Simulation summary

formula	space group	case	functional	remark	result	observed
MgCd2HgS2Se2	Pm, #6	-	r2SCAN meta-GGA	-	mean electron mass 0.13 electron masses	-
BaCa3S4	Cmmm, #65	-	DFT (PBEsol)	-	static permittivity 13.9	-
In3AlP2As2	P3m1, #156	-	HSE06 hybrid DFT	-	calculated band gap 1.14 eV	-
1T-VSe2	P-3m1	+0.8% biaxial strain in the (0001) plane	DFT-LDA	-	volume 18.7 Å³ per atom	-
Al5P3As2	Imm2, #44	-	HISS	-	calculated band gap 2.34 eV	-
CsYHgF6	P312, #149	+2% uniaxial strain along [0001]	PET-MAD-S 1.6 (machine-learned potential)	-	volume 22.7 Å³ per atom	-
Nb4S7Se	Cm	-	r2SCAN+D3(BJ)	-	lowest optical phonon at the zone centre (negative if imaginary) 21.49 cm⁻¹	-
KAlH2	Cmcm, #63	-	DFT (PBEsol)	-	lowest optical phonon at the zone centre (negative if imaginary) 100.9 cm⁻¹	-
dicobalt silicide	Fm-3m, #225	-	HSE06 hybrid DFT	-	density of states within about 0.4 eV of the Fermi level 0.531 states/eV per atom	-
CdSe	Fm-3m	-	vdW-DF-cx	-	volume 23.0 Å³ per atom	CdSe (P63mc): volume 28.05 Å³/atom (diffraction)
Ta4AuC2P	P-6m2, #187	-	HSE06 hybrid DFT	-	density of states within about 0.2 eV of the Fermi level 0.323 states/eV per atom	-
Ti2TaZrN4	I4/mmm, #139	on the lattice of Ti2TaNbN4	r2SCAN meta-GGA	-	calculated band gap 0.00 eV	-
Rb2SnCl2Br4	C2/m, #12	-	DFT (PBEsol)	doubtful	hole mass (harmonic mean over directions) 1.083 m_e	-
TlSbTeO6	P312, #149	-	rev-vdW-DF2	doubtful: it includes the strain energy of another functional's geometry	energy of formation -1.24 eV per atom	-
MgCd4SSe4	Imm2, #44	-	DFT (PBEsol)	doubtful	mean electronic relative permittivity 6.904; mean lattice thermal conductivity at 300 K 4.867 W/(m K); mean lattice thermal conductivity at 300 K with a single isotope of each element 4.951 W/(m K); long-wavelength refractive index (mean over directions) 2.627	-
Sr4Sb2O	I4mm, #107	-1% uniaxial strain along [001]	MN12-SX	-	calculated band gap 1.62 eV	-
BaAg2Sn2	I4/mmm, #139	+1.5% biaxial strain in the (100) plane	DFT (PBEsol)	-	lattice constant c 11.54 Å; density 7.392 g/cm³; mean distance to the nearest neighbour 2.961 Å; shortest distance from Sn to its first shell of neighbours 2.778 Å; longest distance from Sn to its first shell of neighbours 2.907 Å; strain normal to the (100) plane -0.977 %	unstrained BaAg2Sn2 (I4/mmm): a = 4.81, c = 11.35 Å (single crystal, single-crystal X-ray diffraction); unstrained BaAg2Sn2 (ThCr2Si2 type, I4/mmm): density 7.47 g/cm³ (X-ray density, X-ray diffraction)
NbAuAl2	P4/mmm, #123	-2% biaxial strain in the (100) plane	DFT (PBEsol)	without LO-TO splitting	top optical phonon 353 cm⁻¹	-
BaP	C2/m, #12	-	HSE06 hybrid DFT	-	calculated smallest direct gap 0.336 eV	-
CdSnBiSb	I212121, #24	-	r2SCAN meta-GGA	-	calculated band gap 0.00 eV	-
TiMoSi	P4/nmm, #129	-	PET-OMat-S (machine-learned potential)	-	energy of formation -0.51 eV per atom	-
Sn6STe5	C2/m, #12	-	r2SCAN meta-GGA	doubtful: it includes the strain energy of another functional's geometry	energy of formation -0.26 eV per atom	-
Ti2Co	I4/mmm, #139	at 8 GPa	HISS	-	lowest optical phonon at the zone centre (negative if imaginary) 253.8 cm⁻¹	-
ScPd2Cu	P4/mmm	-	DFT (PBEsol)	-	density of states within about 0.2 eV of the Fermi level 0.362 states/eV per atom; mean Fermi velocity 2.581 10⁵ m/s; shear modulus (Hill average) 64.33 GPa; Young's modulus (Hill average) 169.9 GPa; elastic constant C11 223.8 GPa; elastic constant C12 125.9 GPa	-
Zr2WIn	P4/mmm, #123	-	DFT (PBEsol)	-	bulk modulus 132 GPa	-
NbRuPd	P63/mmc	-	DFT (PBEsol)	-	energy of formation -0.19 eV per atom	-
B2NP	Pmc21, #26	-3.6% biaxial strain in the (100) plane	DD-r2SCANH	-	calculated band gap 1.29 eV	-
Hf2ZrMoSe8	C2/m, #12	-	HISS	not the ground state	net moment 0.17 μB per atom	-
Mg3Zn2Te5	I-4m2, #119	+1.5% uniaxial strain along [001]	r2SCAN+D3(BJ)	-	mean electronic relative permittivity 5.974; long-wavelength refractive index (mean over directions) 2.444; birefringence (extraordinary less ordinary index) -0.025	-
HfZrSiGeO8	I-4m2, #119	-	r2SCAN meta-GGA	-	mean electronic relative permittivity 3.927; long-wavelength refractive index (mean over directions) 1.982; birefringence (extraordinary less ordinary index) 0.073	-
Ti2WRh3	P4/mmm, #123	-	DFT (PBEsol)	-	volume 14.4 Å³ per atom	-
ZrTiNi	P4/nmm, #129	-	PET-OMat-S (machine-learned potential)	-	bulk modulus 122 GPa	-